Calculated properties

compound  system  experiment  method  calculated E_gap [eV]
tetragonal TlInTe2  -  band gap 0.86 eV (indirect)  HSE06@PBE  1.04
half-Heusler YPtSb  ε_biax = -1% in the (001) plane  unstrained YPtSb (F-43m): band gap 0.16 eV (high-temperature resistivity)  hybrid DFT (HSE06)  0.89